Formula  Space group  Case  Functional  Remark  Result  measured
MnGa<sub>2</sub>  P6/mmm  -  hybrid DFT (HSE06)  -  calculated bandgap 0.00 eV  -
SrCa<sub>3</sub>Ag<sub>6</sub>In<sub>2</sub>  R3m  -  DFT (PBEsol)  -  density of states N(E) averaged over approximately E<sub>F</sub> ± 0.4 eV 0.495 states/eV per atom; Hill shear modulus 23.17 GPa; Hill Young's modulus E<sub>H</sub> 61.51 GPa; C<sub>11</sub> 93.10 GPa; C<sub>12</sub> 42.60 GPa; C<sub>13</sub> 41.18 GPa  -
HfGaAl  P4/nmm  -  r2SCAN-L  doubtful: it includes the strain energy of another functional's geometry  formation energy -0.40 eV atom⁻¹  -
fluorine  P6<sub>3</sub>/m  -  CAM-B3LYP  -  calculated bandgap 10.33 eV  -
KBr<sub>2</sub>  C2/m  +1.5% biaxial strain in the (100) plane  hybrid DFT (HSE06)  -  frequency of the lowest Γ-point optical mode (negative values denote imaginary frequencies) 27.89 cm⁻¹  -
cubic BAs  F-43m  +2% biaxial strain in the (110) plane  DD-r2SCANH  -  calculated lowest direct band-gap energy E<sub>dir</sub> 3.587 eV  unstrained BAs (zinc blende, F-43m): smallest direct gap = 4.12 eV (300 K, spectroscopic ellipsometry)
MgNiPd<sub>2</sub>  P4/mmm  -  DFT (PBEsol)  doubtful  density of states N(E) averaged over approximately E<sub>F</sub> ± 0.2 eV 0.736 states/eV per atom; mean Fermi velocity ⟨v<sub>F</sub>⟩ 3.311 10⁵ m/s  -
potassium peroxide  C2/m  -  DFT (LDA)  -  calculated bandgap 2.00 eV  -
Sc<sub>3</sub>Mn<sub>2</sub>Pd  P4/mmm  -  BLYP  -  net spin moment 0.74 μB per atom  -
Ba<sub>2</sub>HfPtO<sub>6</sub>  Fm-3m  -  r2SCAN-L  -  V/N 13.8 Å³/atom  -
Ca<sub>2</sub>HgF<sub>6</sub>  Immm  +2.4% biaxial strain in the (001) plane, other dimensions held  DFT (PBEsol)  -  strain energy per atom 9.250 meV/atom; average in-plane stress (σ<sub>xx</sub> + σ<sub>yy</sub>)/2 (tensile > 0) 4.266 GPa  -
MoBiAs  Cmc2<sub>1</sub>  -  DFT (r2SCAN)  -  mass density 10.02 g/cm^3; mean nearest-neighbor separation 2.630 Å; lattice parameter a 3.356 Å; unit-cell edge length b 12.73 Å; lattice constant c 5.892 Å; average distance from the Bi site to its 5 nearest neighbors 2.909 Å  -
Ca<sub>2</sub>AlSn<sub>3</sub>Ge<sub>4</sub>  Cm  -  DFT (PBEsol)  doubtful: the cell and its end members may not have kept one structure  enthalpy of mixing ΔH<sub>mix</sub> from the P-3m1 end members CaAl<sub>2</sub>Ge<sub>2</sub> and CaSn<sub>2</sub>Ge<sub>2</sub> 28.62 meV/atom  -
L10 CoPt  P4/mmm  -  SevenNet-l3i5 (machine-learned potential)  -  frequency of the lowest Γ-point optical mode (negative values denote imaginary frequencies) 133.2 cm⁻¹  -
GaSbNP  P3m1  -  HISS  -  V/N 18.5 Å³/atom  -
Ta<sub>5</sub>Cu  P2/m  -  hybrid DFT (HSE06)  -  calculated bandgap 0.00 eV  -
HfAuIn  F-43m  -  hybrid DFT (HSE06)  -  calculated bandgap 0.62 eV  -
Fe<sub>5</sub>Ir  C2/m  -  PBEsol+SOC  -  net spin moment 2.22 μB per atom  -
V<sub>4</sub>Co<sub>4</sub>SiGe<sub>3</sub>  P-43m  -  TASK  -  average electron effective mass 0.42 m0  -
Pd<sub>2</sub>B  Pnnm  +1% uniaxial strain along [001]  hybrid DFT (HSE06)  -  calculated bandgap 0.00 eV  -
ScIrCo4  F-43m  -  DFT (r2SCAN)  -  V/N 12.7 Å³/atom  -
Cu2CdSiTe2S2  Fmm2  -  DFT (PBEsol)  -  formation energy -0.29 eV atom⁻¹  -
D022 VNi<sub>3</sub>  I4/mmm  +0.8% uniaxial strain along [001]  DFT (r2SCAN)  -  density of states N(E) averaged over approximately E<sub>F</sub> ± 0.2 eV 0.629 states/eV per atom; mean Fermi velocity ⟨v<sub>F</sub>⟩ 2.890 10⁵ m/s; strain energy per atom 0.522 meV/atom; axial stress under uniaxial loading (tensile positive) 1.729 GPa  -
W2VC3  Cm  -  r2SCAN+SOC  -  V/N 10.0 Å³/atom  -